Simulation summary

TASK run on SrGeTe2 [R-3m], constrained to the CaGeTe2 lattice finished: calculated smallest direct gap = 2.210 eV
TPSSh run on BaSr2CaSe4 [Cmmm] finished: calculated smallest direct gap = 2.726 eV
HSE06 hybrid DFT run on GaAl3P3N [Pmm2] finished: calculated smallest direct gap = 1.633 eV, hole mass (harmonic mean over directions) = 0.344 m_e
mTASK run on ordered CsLiS0.5Se0.5 [P4mm] finished: calculated smallest direct gap = 4.821 eV
CAM-B3LYP run on GePb2Te3 [P-3m1], at 6 GPa finished: calculated smallest direct gap = 3.014 eV
AK13 run on SnPtS4 [P-3m1] finished: calculated smallest direct gap = 2.023 eV
HSE06 hybrid DFT run on AgHg2InS4 [I-42m], +2% axial strain in the [001] direction finished: calculated smallest direct gap = 0.928 eV, energy relative to the unstrained cell = 0.884 meV/atom, uniaxial stress, positive in tension = 0.575 GPa
HSE06+D3 run on trigonal Se [P3121], -2.25% biaxial strain in the (10-10) plane, other dimensions held finished: calculated smallest direct gap = 2.577 eV; vs measured: unstrained Se (P3221): smallest direct gap 1.95 eV (at an unstated temperature)